Calculated properties

Q: What does r2SCAN give for C₂GaHg₂Ta₄ (space group P6₃/mmc, No. 194)?
A: The bulk modulus is 169 GPa.

Q: What does r2SCAN give for AuGeY (space group P6₃mc, No. 186)?
A: The bulk modulus is 100 GPa.

Task: estimate the r2SCAN result for FNi₂O₁₁Re₃Ru (space group Pmma, No. 51).
Answer: bulk modulus 205 GPa

Q: What does r2SCAN give for LaNiSb (space group P6₃/mmc, No. 194)?
A: The bulk modulus is 88 GPa.

Task: estimate the r2SCAN result for PtRe (space group R3̄m, No. 166).
Answer: bulk modulus 346 GPa

Q: What does r2SCAN give for CeMgN₆Zr₃ (space group Cmc2₁, No. 36)?
A: The bulk modulus is 196 GPa.

Task: estimate the r2SCAN+rVV10 result for BaCd4Al12Se9S12 (space group Cmm2).
Answer: bulk modulus 36 GPa

Q: What does r2SCAN give for TiMnFe2Ni4Sb4 (space group P-42m)?
A: The bulk modulus is 125 GPa.

Task: estimate the r2SCAN result for C₂NbZr (space group P6₃/mmc, No. 194).
Answer: bulk modulus 267 GPa

Task: estimate the r2SCAN result for In₂Sn₄Te (space group P3̄m1, No. 164).
Answer: bulk modulus 29 GPa

When AlCTi2 (P63/mmc) is measured, the bulk modulus is 139.6 GPa (polycrystal, 298 K, resonant ultrasound spectroscopy).
Q: What does r2SCAN give for AlCTi₂ (space group R3̄m, No. 166)?
A: The bulk modulus is 144 GPa.

Q: What does r2SCAN give for CuIrNi₆ (space group Cmmm, No. 65)?
A: The bulk modulus is 221 GPa.

Q: What does r2SCAN+U give for In₁₁O₄₈PdW₁₂ (space group Cm, No. 8)?
A: The bulk modulus is 205 GPa.

Q: What does r2SCAN give for Nb₃Pd (space group Pm3̄n, No. 223)?
A: The bulk modulus is 195 GPa.

Q: What does r2SCAN give for CoPV (space group P6̄2m, No. 189)?
A: The bulk modulus is 223 GPa.

In the lab, AlBMo (Cmcm) shows a bulk modulus of 232.9 GPa (layered orthorhombic AlBMo, ceramic, 300 K, resonant ultrasound spectroscopy).
Q: What does r2SCAN+rVV10 give for AlBMo MAB phase?
A: The bulk modulus is 228 GPa.

Q: What does r2SCAN give for C₆Th₂Y (space group C2/c, No. 15)?
A: The bulk modulus is 112 GPa.

Task: estimate the r2SCAN result for Cd₃Pt₅ (space group I4/mmm, No. 139).
Answer: bulk modulus 181 GPa

Task: estimate the r2SCAN+U+rVV10 result for CuCrO₄ (copper(II) chromate) (space group Cmcm, No. 63).
Answer: bulk modulus 76 GPa

Q: What does r2SCAN give for As₂Cu₄K (space group R3̄m, No. 166)?
A: The bulk modulus is 61 GPa.

Task: estimate the r2SCAN result for Rh₇Ru₅ (space group R3m, No. 160).
Answer: bulk modulus 304 GPa

Q: What does r2SCAN give for GaO₂Sr₅ (space group Cmmm, No. 65)?
A: The bulk modulus is 41 GPa.

Task: estimate the r2SCAN+rVV10 result for Sr3Cl2F4 (space group P4/nmm).
Answer: bulk modulus 63 GPa

Q: What does r2SCAN+U give for O₃Sr₂Zn (space group Immm, No. 71)?
A: The bulk modulus is 103 GPa.

Task: estimate the r2SCAN result for CdSe₅Zn₄ (space group I4̄, No. 82).
Answer: bulk modulus 62 GPa

Q: What does r2SCAN+D4 give for Cl₂NbS₂ (space group C2/m, No. 12)?
A: The bulk modulus is 27 GPa.

In experiments on CuAlO2 (R-3m), the bulk modulus is 200 GPa (high-pressure X-ray diffraction).
Q: What does r2SCAN give for delafossite copper aluminum oxide (space group R3̄m, No. 166)?
A: The bulk modulus is 189 GPa.

Q: What does r2SCAN give for KN₂Se₂Zr₂ (space group R3̄m, No. 166)?
A: The bulk modulus is 86 GPa.

Task: estimate the r2SCAN result for AlCu₂NiS₄ (space group I4̄, No. 82).
Answer: bulk modulus 89 GPa

Task: estimate the r2SCAN+rVV10 result for KO₃Te (space group Fm3̄m, No. 225).
Answer: bulk modulus 152 GPa

Task: estimate the r2SCAN result for NPTi₂ (space group P6₃/mmc, No. 194).
Answer: bulk modulus 208 GPa

Experimentally, Fe3Al (Fm-3m) has a bulk modulus of 144 GPa (single crystal, single-crystal elastic constants).
Task: estimate the r2SCAN result for Fe₃Al (triiron aluminide) (space group P4/mmm, No. 123).
Answer: bulk modulus 151 GPa